BeNi (space group Pm-3m, #221); r²SCAN; shear modulus 70.9 GPa; Young's modulus 190 GPa; vs measured: Young's modulus = 186 GPa (B2)
delafossite ScCuO₂ (space group R-3m, #166); r²SCAN+rVV10; net moment 0.00 μB/atom
AlInZnGeN₄ (space group I-4, #82); r²SCANh; calculated least direct gap 2.69 eV; density 5.84 g/cm³; energy above competing phases 26 meV/atom
Hf3SnO8 (space group P2); r²SCAN; net moment 0.00 μB/atom
Hf₃YN₅ (space group Cmcm, #63); r²SCAN; volume 12.5 Å³/atom
ZrSe₃ (space group P2₁/m, #11); DD-r²SCANH with spin-orbit coupling; calculated band gap 1.07 eV; vs measured: band gap = 1.1 eV (single crystal, 295 K, optical absorption)
RuP₄ (space group C2/c, #15), temperature: 600, bands: hse06, carriers: holes, doping: 19; phonons at Γ and the response to a field (r²SCAN); static permittivity, as AMSET was given it 19.4; polar phonon's effective energy 36 meV
La₂HPO₂ (space group Cm, #8); r²SCAN+D4; volume 17.4 Å³/atom
Ra2Pb (space group Fm-3m), (331) surface; r²SCAN; surface energy 0.36 J/m2
Zr₅Mg₂O₁₂ (space group P-1, #2); r²SCAN; volume 11.7 Å³/atom
SnGa₃KP₄ (space group P3m1, #156); r²SCAN+rVV10; density 3.98 g/cm³; energy above competing phases 28 meV/atom; cohesive energy 3.54 eV/atom
Be₂HgTe₃ (space group Imm2, #44), (312) slab; r²SCAN; surface energy 0.29 J/m2
LiNbTe2 (space group P63/mmc); r²SCAN; energy of formation -0.77 eV/atom
ordered Cd₀.₅Zn₀.₅Te (space group I-42d, #122); HSE06+D3; net moment 0.00 μB/atom
Pb7Bi4Te11Se2 (space group P-3m1); r²SCAN+rVV10; bulk modulus 37 GPa
MnMg₃O₄ (space group R-3m, #166); r²SCAN+U; bulk modulus 164 GPa
TiZr₂O₃ (space group P-62m, #189); r²SCAN; net moment 0.00 μB/atom
BeSiO₃ (space group C222, #21); r²SCAN; density 3.12 g/cm³; energy above competing phases 174 meV/atom; cohesive energy 6.24 eV/atom
CuPdGe (space group P-62m, #189), (11-21) slab; r²SCAN; surface energy 0.84 J/m2
HfCaTeO₆ (space group P312, #149); HSE; calculated least direct gap 4.89 eV
SnZnRu₄V₂ (space group P4/mmm, #123), (112) slab; r²SCAN; work function 4.58 eV
Ba2InTaS6 (space group P21/c); r²SCAN; electronic permittivity 8.86; lowest optical vibration 24 cm⁻¹; highest vibration at Γ, with the longitudinal shift 407 cm⁻¹; largest principal refractive index 2.99; mean Born charge of In 5.35 e
Sn2Ge3Te5 (space group R3m), temperature: 600, bands: hse06, carriers: electrons, doping: 19; strained cells' levels (r²SCAN, without spin-orbit coupling); electrons' deformation potential 2.8 eV
NiTi(BO3)2 (space group R-3); r²SCAN+U; calculated least direct gap 3.06 eV
Co₃Ge₃Si₄ (space group Im-3m, #229), (111) slab, NM calculation; r²SCAN; surface energy 1.16 J/m2
IrCu₂O₅ (space group C2/c, #15); r²SCAN, with independent particles; film's extinction coefficient k at 365 nm 1.18; film's refractive index n at 365 nm 1.74
Pt₂PdS₃ (space group P4₂/mmc, #131); HSE; calculated band gap 1.32 eV
VCrMnO₆ (space group P-42₁m, #113); r²SCAN+U; largest atomic moment 2.49 μB; magnetisation 0.00 T; lead of parallel spins over the best other order -9 meV per magnetic atom
Mg₂AlO₅B (space group P2/m, #10); r²SCAN; volume 9.2 Å³/atom
ZnGa4ON4 (space group R3m), temperature: 300, grain: 20; Boltzmann equation in r²SCAN; mean lattice thermal conductivity at 300 K by the Boltzmann equation in r2SCAN 71.81 W/(m K); lattice thermal conductivity in its worst direction at 300 K by the Boltzmann equation in r2SCAN 47.97 W/(m K); ratio of the best direction's lattice thermal conductivity to the worst's at 300 K by the Boltzmann equation in r2SCAN 1.75; mean width of the phonons, as a share of their frequency, at 300 K by the Boltzmann equation in r2SCAN 0.46 %; share of the lattice thermal conductivity that is tunnelling between modes at 300 K by the Boltzmann equation in r2SCAN 0.17 %; mean lattice thermal conductivity in r2SCAN at 300 K in grains of 20 nm 11.6 W/(m K)
TaSbO₄ (space group C2/c, #15); r²SCANh; calculated band gap 3.61 eV; vs measured: TaSbO4 (Pna21): band gap = 3.7 eV (powder, diffuse reflectance)
AlAuMgS₃ (space group R3m, #160); HSEsol; volume 20.9 Å³/atom